DFT results

## triclinic CuWO₄ (P1̄)
DFT-r2SCAN results
band gap pressure coefficient: -59.5 meV/GPa
computed dE_g/d ln V: 5.23 eV
computed rate of change of the minimum vertical gap with the natural logarithm of volume: 4.79 eV
volume scaling exponent of the magnetic moment: 0.17
incompressibility K: 87.9 GPa
measured: bulk modulus = 139 GPa

## Sr₂PdZrO₆ (P2₁/c)
DFT-r2SCAN results
band gap pressure coefficient: 22.7 meV/GPa
computed dE_g/d ln V: -3.85 eV
computed rate of change of the minimum vertical gap with the natural logarithm of volume: -3.81 eV
incompressibility K: 170 GPa

## ordered TaRuSb₀.₅As₀.₅ (Pm)
DFT-r2SCAN results
band gap pressure coefficient: -4.7 meV/GPa
computed dE_g/d ln V: 0.92 eV
computed rate of change of the minimum vertical gap with the natural logarithm of volume: 0.01 eV
incompressibility K: 198 GPa

## NaAlP₂O₇ (P2₁/c)
DFT-r2SCAN results
band gap pressure coefficient: 60.5 meV/GPa
computed dE_g/d ln V: -5.82 eV
computed rate of change of the minimum vertical gap with the natural logarithm of volume: -5.82 eV
incompressibility K: 96.2 GPa

## Sr₃LaBi₃ (P2₁3)
r2SCAN+rVV10 results
band gap pressure coefficient: -38.3 meV/GPa
computed dE_g/d ln V: 1.43 eV
computed rate of change of the minimum vertical gap with the natural logarithm of volume: 1.61 eV
incompressibility K: 37.5 GPa

## K₂OsBr₆ (I4/mmm)
r2SCAN+rVV10 results
band gap pressure coefficient: -47.7 meV/GPa
computed dE_g/d ln V: 0.93 eV
computed rate of change of the minimum vertical gap with the natural logarithm of volume: 0.51 eV
volume scaling exponent of the magnetic moment: 0.30
incompressibility K: 19.5 GPa

## LaZn₂PN₄ (I4̄2m)
DFT-r2SCAN results
band gap pressure coefficient: 34.7 meV/GPa
computed dE_g/d ln V: -5.42 eV
computed rate of change of the minimum vertical gap with the natural logarithm of volume: -3.35 eV
incompressibility K: 156 GPa

## C₂₀H₂₈S₄ (P1̄)
r2SCAN+rVV10 results
band gap pressure coefficient: -170 meV/GPa
computed dE_g/d ln V: 1.83 eV
computed rate of change of the minimum vertical gap with the natural logarithm of volume: 1.83 eV
incompressibility K: 10.7 GPa

## Y₂O₂(CN₂) (P6₃/mmc)
DFT-r2SCAN results
band gap pressure coefficient: 13.7 meV/GPa
computed dE_g/d ln V: -1.78 eV
computed rate of change of the minimum vertical gap with the natural logarithm of volume: -2.06 eV
incompressibility K: 129 GPa

## CaV(PO4)2 (C2/m)
r2SCAN+U results
band gap pressure coefficient: -0.9 meV/GPa
computed dE_g/d ln V: 0.07 eV
computed rate of change of the minimum vertical gap with the natural logarithm of volume: -0.26 eV
volume scaling exponent of the magnetic moment: 0.26
incompressibility K: 73.4 GPa

## ZnBeTe₂ (I4̄2d)
r2SCAN+rVV10 results
band gap pressure coefficient: -32.6 meV/GPa
computed dE_g/d ln V: 1.84 eV
computed rate of change of the minimum vertical gap with the natural logarithm of volume: 2.49 eV
incompressibility K: 56.5 GPa

## ordered In₀.₅Al₀.₅Cl₂ (Pnma)
r2SCAN+rVV10 results
band gap pressure coefficient: -86.2 meV/GPa
computed dE_g/d ln V: 1.30 eV
computed rate of change of the minimum vertical gap with the natural logarithm of volume: 1.45 eV
incompressibility K: 15.1 GPa

## MgMnF₆ (R3̄)
r2SCAN+U results
band gap pressure coefficient: 44.1 meV/GPa
computed dE_g/d ln V: -1.23 eV
computed rate of change of the minimum vertical gap with the natural logarithm of volume: -1.23 eV
volume scaling exponent of the magnetic moment: 0.01
incompressibility K: 27.9 GPa

## NiB₂O₄ (C2/c)
r2SCAN+U results
band gap pressure coefficient: 21.4 meV/GPa
computed dE_g/d ln V: -4.44 eV
computed rate of change of the minimum vertical gap with the natural logarithm of volume: -4.53 eV
volume scaling exponent of the magnetic moment: -0.02
incompressibility K: 207 GPa

## Sr2LaMoO6 (P21/c)
r2SCAN+U results
band gap pressure coefficient: -7.3 meV/GPa
computed dE_g/d ln V: 0.94 eV
computed rate of change of the minimum vertical gap with the natural logarithm of volume: 0.59 eV
volume scaling exponent of the magnetic moment: 0.42
incompressibility K: 129 GPa

## MnTiS3 (R-3)
DFT-r2SCAN results
band gap pressure coefficient: -38.5 meV/GPa
computed dE_g/d ln V: 3.03 eV
computed rate of change of the minimum vertical gap with the natural logarithm of volume: 3.18 eV
volume scaling exponent of the magnetic moment: 0.36
incompressibility K: 78.7 GPa

## K₃O(NO₂) (I4cm)
DFT-r2SCAN results
band gap pressure coefficient: -50.5 meV/GPa
computed dE_g/d ln V: 1.24 eV
computed rate of change of the minimum vertical gap with the natural logarithm of volume: 1.05 eV
incompressibility K: 24.6 GPa

## K₂Ce(PO₄)₂ (P2₁/c)
DFT-r2SCAN results
band gap pressure coefficient: 35.7 meV/GPa
computed dE_g/d ln V: -1.97 eV
computed rate of change of the minimum vertical gap with the natural logarithm of volume: -2.02 eV
incompressibility K: 55.2 GPa
measured: bulk modulus = 52 GPa (monoclinic, high-pressure powder XRD)

## spinel Er₂CdS₄
DFT-r2SCAN results
remark: 4f levels left out
band gap pressure coefficient: -12.8 meV/GPa
computed dE_g/d ln V: 0.91 eV
computed rate of change of the minimum vertical gap with the natural logarithm of volume: 0.91 eV
incompressibility K: 70.8 GPa

## C₁₂H₂₂Br₂ (C2/c)
r2SCAN+rVV10 results
band gap pressure coefficient: -157 meV/GPa
computed dE_g/d ln V: 1.93 eV
computed rate of change of the minimum vertical gap with the natural logarithm of volume: 1.93 eV
incompressibility K: 12.3 GPa

## CaYCuTe₃ (Cmcm)
r2SCAN+rVV10 results
band gap pressure coefficient: -31.8 meV/GPa
computed dE_g/d ln V: 1.43 eV
computed rate of change of the minimum vertical gap with the natural logarithm of volume: 0.64 eV
incompressibility K: 45.1 GPa

## C₁₆H₁₆CaO₅S (Cmc2₁)
r2SCAN+rVV10 results
band gap pressure coefficient: -68.0 meV/GPa
computed dE_g/d ln V: 0.83 eV
computed rate of change of the minimum vertical gap with the natural logarithm of volume: 0.72 eV
incompressibility K: 12.2 GPa

## CsCaSb (P4/nmm)
r2SCAN+rVV10 results
band gap pressure coefficient: -13.2 meV/GPa
computed dE_g/d ln V: 0.26 eV
computed rate of change of the minimum vertical gap with the natural logarithm of volume: -0.04 eV
incompressibility K: 19.8 GPa

## Ba₅PbS₆ (C2/m)
r2SCAN+rVV10 results
band gap pressure coefficient: -67.3 meV/GPa
computed dE_g/d ln V: 3.26 eV
computed rate of change of the minimum vertical gap with the natural logarithm of volume: 2.92 eV
incompressibility K: 48.4 GPa

## Sr4PdO6 (R-3c)
DFT-r2SCAN results
band gap pressure coefficient: 3.8 meV/GPa
computed dE_g/d ln V: -0.39 eV
computed rate of change of the minimum vertical gap with the natural logarithm of volume: -0.39 eV
incompressibility K: 103 GPa

## PbTa₄O₁₁ (R32)
DFT-r2SCAN results
band gap pressure coefficient: 3.8 meV/GPa
computed dE_g/d ln V: -0.70 eV
computed rate of change of the minimum vertical gap with the natural logarithm of volume: -0.29 eV
incompressibility K: 183 GPa

## KBeAs (P6̄m2)
DFT-r2SCAN results
band gap pressure coefficient: -11.1 meV/GPa
computed dE_g/d ln V: 0.45 eV
computed rate of change of the minimum vertical gap with the natural logarithm of volume: -3.28 eV
incompressibility K: 40.5 GPa

## α-VO(SO₄) (P4/n)
r2SCAN+U+rVV10 results
band gap pressure coefficient: -23.0 meV/GPa
computed dE_g/d ln V: 1.22 eV
computed rate of change of the minimum vertical gap with the natural logarithm of volume: 2.59 eV
volume scaling exponent of the magnetic moment: 0.12
incompressibility K: 53.0 GPa

## RuS₂ (Pnnm)
DFT-r2SCAN results
band gap pressure coefficient: 7.3 meV/GPa
computed dE_g/d ln V: -1.26 eV
computed rate of change of the minimum vertical gap with the natural logarithm of volume: -0.90 eV
incompressibility K: 172 GPa

## HgCd₂Te₃ (Cc)
r2SCAN+rVV10 results
band gap pressure coefficient: 67.8 meV/GPa
computed dE_g/d ln V: -2.91 eV
computed rate of change of the minimum vertical gap with the natural logarithm of volume: -2.91 eV
incompressibility K: 42.9 GPa

## CaMnO(BO₃) (Pnma)
r2SCAN+U results
band gap pressure coefficient: 3.9 meV/GPa
computed dE_g/d ln V: -0.46 eV
computed rate of change of the minimum vertical gap with the natural logarithm of volume: -1.15 eV
volume scaling exponent of the magnetic moment: 0.14
incompressibility K: 116 GPa

## KZrSnF₇ (Pmna)
DFT-r2SCAN results
band gap pressure coefficient: -97.5 meV/GPa
computed dE_g/d ln V: 4.18 eV
computed rate of change of the minimum vertical gap with the natural logarithm of volume: 4.07 eV
incompressibility K: 42.9 GPa